DFT results

rev-vdW-DF2 predicts that Cu3Ag3Sn2 [P4mm] (at 10 GPa) has a density of electronic states g(E) within roughly 0.2 eV on either side of the Fermi level of 0.287 states/eV per atom.
DFT (PBE) gives InAlAsSb [Pmm2] a bulk modulus K of 48 GPa.
PET-MAD-S 1.6 (machine-learned potential) predicts that NbMoN2 [P-3m1] (+1.5% shear strain between [1-100] and [0001]) has a strain energy of 1.903 meV per atom and a shearing stress (τ) of 3.926 GPa.
r2SCAN meta-GGA predicts that B$_2$NAs [P-4m2] (-0.5% biaxial strain in the (110) plane) has a strain component in the direction normal to (110) of 0.266 %.
r²SCAN+rVV10 predicts that WAs2 [I4/mmm] (remark: doubtful: it relaxed to a cell whose proportions differ from the given one's by over 8%) has a density of electronic states g(E) within roughly 0.2 eV on either side of the Fermi level of 0.701 states/eV per atom and a mean magnitude of the group velocity on the Fermi surface of 5.197 10⁵ m/s.
DFT (PBE) gives a sheet of ZrSe2 a lowest q = 0 optical phonon frequency ν$_{opt}$ (minus sign if imaginary) of 94.20 cm^-1.
DFT (PBEsol) predicts that SbVSe$_2$Te$_2$ [P2/m] (+2% biaxial strain in the (100) plane) has a length of lattice vector a of 5.872 Å, a lattice constant b of 3.717 Å, a unit-cell edge length c of 7.152 Å, a density ρ of 6.233 g/cm3, a ⟨d$_{NN}$⟩ of 2.604 Å and a shortest Se–neighbor distance in the first coordination shell of 2.463 Å.
PW91 gives Mn$_3$Sn intermetallic [P6$_3$/mmc] (spins ferromagnetic) a net magnetization of 1.29 μ_B/atom.
r2SCAN meta-GGA predicts that In$_2$ScTiO$_6$ (indium scandium titanium oxide) [I4/m] (remark: doubtful: a missing or small moment may come from starting with too little spin, or none) has a density of states at the Fermi energy of 0.234 states/eV per atom.
DFT (PBE) predicts that Al$_4$NP$_2$As [R3m] has a density ρ of 2.866 g/cm3, a ⟨d$_{NN}$⟩ of 2.221 Å, a length of lattice vector a of 3.747 Å, a unit-cell edge length c of 36.98 Å and a mean first-shell distance at the Al site of 2.298 Å.
DFT (PBEsol) gives NiO (nickel oxide) [Cmc2$_1$] a cell volume per atom of 10.1 Å³/atom. Experimentally, NiO (Fm-3m) has a volume of 9.12 Å³/atom (diffraction).
DFT (PBEsol) gives SnC$_5$ (tin carbide) [P3m1] a ΔH$_f$ of 1.13 eV atom⁻¹.